DFT results

Compound  Space group  Case  Theory  Remark  Result  experimental value
Mn3SiGe  R-3m  -  r²SCAN  -  calculated VBM–CBM gap 0.00 eV  -
TiPt4Au4  Cm  -  SevenNet-0 (machine-learned potential)  -  formation energy -0.29 eV atom⁻¹  -
infinite-layer CaCuO2  -  tantalum-on-calcium substitution, substitution level 1/8  HSE06  doubtful: this method may have relaxed the cell to another structure than the given one  substitution energy E_sub -1.22 eV  -
BaCa4Se5  C2/m  -  HSE06  -  volume 28.3 Å3/atom  -
RbScSe2O6  P6_3mc  sulfur-on-oxygen substitution (4-fold site), substitution level 1/24  HSE06  -  substitution energy E_sub 2.57 eV  -
Hf2TaSnS8  P3m1  -  r2SCAN+D3(BJ)  -  N(E) within ~0.4 eV of EF 0.194 states/eV per atom  -
RhCu3Ga3  P6_3/m  (0001) slab, 6.2 Å thin film  PBEsol  -  E_vac − EF 4.72 eV  -
Sr3CaAg8Al8  I4mm  -  HSE06  -  volume 22.0 Å3/atom  -
Sr2Zn3O5  Immm  (0 1 0) slab, 8.4 Å thin film  r2SCAN+D3(BJ)  -  surface energy σ 0.99 J m-2  -
Rb2TiF5  Immm  -  HSE06  -  calculated VBM–CBM gap 2.86 eV  -
B-Ta2O5  C2/c  (0 0 1) slab, 13.4 Å thin film  LDA  -  calculated min. direct gap 2.730 eV  bulk Ta2O5 (Amm2): band gap 4.0 eV (powder, diffuse reflectance)
Nb6O  C2/m  fluorine-on-oxygen substitution, substitution level 1/4  HSE06  -  N(E) within ~0.4 eV of EF 0.501 states/eV per atom  -